Calculated properties

Measurements on LiAlO2 (P41212) find a volume of 10.52 Å³/atom (diffraction). We ran rigid-ion Morse (force field) on LiAlO2 (lithium aluminum oxide) (P3m1, No. 156) and found that its volume is 10 Å³/atom.

When ordered GaP0.4As0.4Sb0.2 (Cm, No. 8) is calculated with PBEsol, the electron effective mass is 0.05 m_e.

We ran PBE on Li2Co6Pd2In3 (P63/mmc) and found that its largest spin moment on one atom is 1.600 μB.

When B4N2AsP (P1, No. 1) is calculated with PBE, the volume is 10 Å³/atom.

When ordered Hf0.5Zr0.5SSe (P-3m1, No. 164) (uniaxial strain ε = +1% along [1-100]) is calculated with MACE-MPA-0+D3(BJ) (machine-learned potential), the energy relative to the unstrained cell is 0.865 meV/atom and the uniaxial stress, positive in tension is 1.171 GPa.

Experiment gives unstrained NaBr (Fm-3m) a band gap of 7.1 eV. When rock-salt NaBr (Fm-3m, No. 225) (-1.5% (111) biaxial strain) is calculated with GW (G₀W₀@PBE), the calculated band gap is 6.5 eV.

When ordered AgSe0.5S0.5 (R-3m, No. 166) is calculated with PBE+D3, the volume is 19 Å³/atom.

We ran PET-OMat-S (machine-learned potential) on TaNbAsP (Imm2) and found that its lowest optical phonon at the zone centre (negative if imaginary) is 134.4 cm⁻¹.

When ordered Sc0.25In0.75N (P3m1, No. 156) is calculated with PBE, the volume is 16 Å³/atom.

We ran r²SCAN on LaScO3 (P3m1) (remark: doubtful: it includes the strain energy of another functional's geometry) and found that its formation energy is -3.7 eV/atom.

When GaZrTaO6 (gallium zirconium tantalum oxide) (P4_2nm, No. 102) (at a pressure of 7.5 GPa) is calculated with GLLB-SC, the electron effective mass is 1.07 m_e.

When a sheet of GaSe (gallium selenide) (ε_biax = +0.75% in plane) is calculated with SCAN, the calculated smallest direct gap is 2.274 eV.